{"formula": "cotunnite-type cadmium(II) fluoride", "case": "on the lattice of CaF2", "xc": "evGW@r²SCAN", "calculated Eg [eV]": 6.48, "lab value": "unstrained CdF2 (Fm-3m): band gap = 8.0 eV (approximate value)"}
{"formula": "Mn2CrGeS6", "sg": "R3, rhombohedral", "case": "+4.5% uniaxial strain along [0001], other dimensions held", "xc": "SOGGA11", "net magnetic moment μ [μB/atom]": 0.60}
{"formula": "Fe6InSb", "sg": "P4/mmm, tetragonal", "case": "+3.6% biaxial strain in the (001) plane", "xc": "SOGGA11", "volume per atom [Å³ per atom]": 15.0}
{"formula": "C8H5ClN4", "sg": "P-1, triclinic", "case": "-0.5% biaxial strain in the (001) plane", "xc": "CHGNet 0.3.0+D3(BJ) (machine-learned potential)", "volume per atom [Å³ per atom]": 11.0, "lab value": "unstrained C8H5ClN4 (P-1): volume = 11.48 Å³/atom (187 K, diffraction)"}
{"formula": "Ag2B", "sg": "P63/mmc, hexagonal", "xc": "DFT (PBEsol)", "c33 [GPa]": 195.1, "c44 [GPa]": 59.87, "isotropic Poisson ratio (VRH)": 0.364, "vL (polycrystal) [km s⁻¹]": 4.429, "transverse acoustic velocity vT in polycrystalline form [km s⁻¹]": 2.045, "θD from elastic constants [K]": 286.4}
{"formula": "KLi2Ag3O6", "sg": "C2/m, monoclinic", "xc": "MACE-MPA-0 (machine-learned potential)", "remark": "without LO-TO splitting", "highest-frequency Γ mode without LO–TO splitting [cm^-1]": 538}
{"formula": "HgCu3S3Te", "sg": "P3m1, trigonal", "xc": "MACE-MPA-0 (machine-learned potential)", "c44 [GPa]": 12.75, "isotropic Poisson ratio (VRH)": 0.385, "vL (polycrystal) [km s⁻¹]": 3.655, "transverse acoustic velocity vT in polycrystalline form [km s⁻¹]": 1.578, "θD from elastic constants [K]": 190.5}
{"formula": "VTi2S2Se4", "sg": "P3m1, trigonal", "xc": "DFT-LDA", "DOS within ~0.2 eV of EF [states/eV per atom]": 0.458, "spin polarization near the Fermi level [%]": -33.22, "largest local magnetic moment (spin contribution) [Bohr magnetons]": 0.678}
{"formula": "HgGaSSe", "sg": "P63mc, hexagonal", "xc": "BEEF-vdW", "volume per atom [Å³ per atom]": 26.4}
{"formula": "Zn2SSe", "sg": "Cm", "case": "+1% uniaxial strain along [100], other dimensions held", "xc": "r2SCAN meta-GGA", "average nearest-neighbour interatomic distance [angstrom]": 2.374, "d_min(S–first shell) [angstrom]": 2.337, "longest S–neighbour distance in the first coordination sphere [angstrom]": 2.375}
{"formula": "CaGe2O5", "sg": "P-1", "case": "at 6 GPa", "xc": "DFT (PBEsol)", "volume per atom [Å³ per atom]": 11.0, "lab value": "CaGe2O5 (P-1) at ambient pressure: volume = 11.35 Å³/atom (diffraction)"}
{"formula": "In2LaPt", "sg": "Cmcm, orthorhombic", "xc": "DFT (PBEsol)", "volume per atom [Å³ per atom]": 23.0}